{"compound": "Mo10Ag6O33", "space_group": "P-1", "method": "PBE0", "remark": "it relaxed far from the starting structure", "E_f [eV/atom]": -1.58}
{"compound": "OsSb2", "space_group": "Pnnm", "method": "PBE", "E_f [eV/atom]": 0.01, "expt.": "formation enthalpy = -22.2 kJ/mol (powder, high-temperature direct synthesis calorimetry)"}
{"compound": "spinel CdCr2S4", "space_group": "Fd-3m", "method": "PBE", "Cr spin moment [μB]": 2.72, "expt.": "ordered moment = 3 μB (normal cubic spinel, single crystal, for Cr, 2 K, SQUID magnetometry)"}
{"compound": "Cu3Ba2O4Cl2", "space_group": "I4/mmm", "method": "optB88-vdW", "E_f [eV/atom]": -1.76}
{"compound": "CeSi", "space_group": "Pnma", "method": "vdW-DF3-opt2", "unit-cell parameter a [Å]": 8.165, "unit cell dimension b [Å]": 3.866, "cell length c [Å]": 5.810, "expt.": "a = 8.3, b = 3.955, c = 5.952 Å (diffraction, on the paper's own axes)"}
{"compound": "PtTe", "space_group": "R-3m", "method": "r²SCAN+rVV10, corrected for spin-orbit coupling", "E_f [eV/atom]": -0.34}
{"compound": "rubidium-intercalated graphite (RbC8)", "method": "RPBE", "E_f [eV/atom]": -0.01, "expt.": "formation enthalpy = -47.8 kJ/mol, or -0.055 eV/atom"}
{"compound": "GaZrPd2", "space_group": "Fm-3m", "method": "rVV10", "E_f [eV/atom]": -0.68}
{"compound": "AlB2-type CrB2", "space_group": "P6/mmm", "method": "r²SCAN+D3", "remark": "in its own antiferromagnetic order", "net magnetization [μ_B/atom]": 0.00}
{"compound": "In4Te3", "space_group": "Pnnm", "method": "RPBE", "E_f [eV/atom]": -0.30, "expt.": "formation enthalpy = -235.5 kJ/mol (powder, 298.15 K, bomb calorimetry of the reaction with Te to InTe)"}
{"compound": "L12 Pt3Sc", "method": "PET-OMat (a learned potential that was trained on PBE), at its own relaxed structure and not DFT's", "volume [Å^3/atom]": 16.1, "expt.": "volume = 15.50 Å³/atom (diffraction)"}
{"compound": "hexagonal FeGe", "method": "r²SCAN+D3", "volume [Å^3/atom]": 14.4, "expt.": "FeGe (P213): volume = 12.89 Å³/atom (diffraction)"}
{"compound": "Cr7C3", "space_group": "Pnma", "method": "r²SCAN+D3", "unit-cell parameter a [Å]": 4.467, "unit cell dimension b [Å]": 6.906, "cell length c [Å]": 11.905, "expt.": "a = 4.526, b = 7.01, c = 12.142 Å (diffraction, on the paper's own axes)"}
{"compound": "Co4Nb2O9", "space_group": "P-3c1", "method": "BLYP", "Co spin moment [μB]": 2.43, "expt.": "ordered moment = 2.32 μB (trigonal, for Co, neutron diffraction)"}
{"compound": "cubic TaKO3", "system": "lattice parameters and atomic positions from r2SCAN+rVV10", "method": "r2SCAN", "remark": "of the electrons alone, at long wavelengths", "optical refractive index": 2.21, "birefringence Δn": 0.000, "expt.": "refractive index = 2.24 (cubic, single crystal, at 623 nm)"}
{"compound": "TaNi3", "space_group": "P21/m", "method": "PBEsol", "Ni spin moment [μB]": 0.00}
{"compound": "diopside (CaMgSi2O6)", "space_group": "C2/c", "method": "B3LYP", "calculated E_gap [eV]": 7.21}
{"compound": "V2Ba2Te2O11", "space_group": "P21/m", "method": "r²SCAN+D4", "unit-cell parameter a [Å]": 7.475, "unit cell dimension b [Å]": 7.658, "cell length c [Å]": 9.580, "β angle [°]": 93.78}
{"compound": "cubic TiBaO3", "method": "vdW-DF2", "bulk modulus K [GPa]": 151, "expt.": "bulk modulus = 200 GPa (cubic perovskite)"}
{"compound": "EuO", "space_group": "Fm-3m", "method": "r²SCAN0", "Eu spin moment [μB]": 6.81, "expt.": "ordered moment = 6.9 μB (rock salt, for Eu)"}
{"compound": "CaC2-type SrC2", "method": "r2SCAN", "E_f [eV/atom]": -0.14, "expt.": "formation enthalpy = -84.5 kJ/mol, or -0.292 eV/atom (tetragonal, 298 K)"}
{"compound": "layered VLiO2", "method": "vdW-DF-cx", "V spin moment [μB]": 1.10}
{"compound": "Ta2Rb3AsS11", "space_group": "Cc", "method": "vdW-DF-cx", "volume [Å^3/atom]": 25.5, "expt.": "volume = 25.67 Å³/atom (100 K, diffraction)"}
{"compound": "CuCs2Cl4", "space_group": "Pnma", "method": "rev-vdW-DF2", "E_f [eV/atom]": -1.55}
{"compound": "post-perovskite PtCaO3", "method": "B3LYP", "G (polycrystalline average) [GPa]": 76.1, "Young's modulus (isotropic average) [GPa]": 197, "isotropic Poisson ratio ν": 0.291, "elastic stiffness c11 [GPa]": 363, "elastic stiffness c12 [GPa]": 87.1, "elastic stiffness c13 [GPa]": 55.2}
{"compound": "InHf2C MAX phase", "method": "vdW-DF-cx", "unit-cell parameter a [Å]": 3.296, "cell length c [Å]": 14.706, "expt.": "a = 3.3, c = 14.73 Å (MAX phase)"}
{"compound": "monoclinic Ga2S3", "space_group": "Cc", "method": "MS2", "E_f [eV/atom]": -0.72, "expt.": "formation enthalpy = -122.8 kcal/mol (298 K)"}
{"compound": "C15 Fe2Zr", "space_group": "Fd-3m", "method": "rev-vdW-DF2", "Zr spin moment [μB]": 0.36, "Fe spin moment [μB]": 1.81, "expt.": "ordered moment = 0.32 μB (for Zr, opposite to the moments of iron, at 4.2 K, by polarised neutron diffraction, on a single crystal), ordered moment = 1.56 μB (MgCu2 type, for Fe)"}
{"compound": "AuCdCsS2", "space_group": "Cmme", "system": "lattice parameters and atomic positions from r2SCAN+rVV10", "method": "G0W0 from r²SCAN, plus r²SCAN's shift by spin-orbit coupling", "calculated direct band gap [eV]": 3.67}
{"compound": "andradite garnet Fe2Ca3Si3O12", "method": "HSE06", "volume [Å^3/atom]": 11.0, "expt.": "volume = 10.96 Å³/atom (diffraction)"}
{"compound": "HfPbO3", "space_group": "Pbam", "method": "LAK", "elastic stiffness c33 [GPa]": 263, "elastic stiffness c44 [GPa]": 80.2, "elastic stiffness c66 [GPa]": 86.6}
{"compound": "zircon-type TmPO4", "method": "r²SCAN+D3", "remark": "without LO-TO splitting", "highest phonon wavenumber at q = 0 (without LO–TO splitting) [1/cm]": 1076, "expt.": "highest zone-centre phonon = 1065 cm⁻¹ (single crystal, 295 K, polarised Raman scattering)"}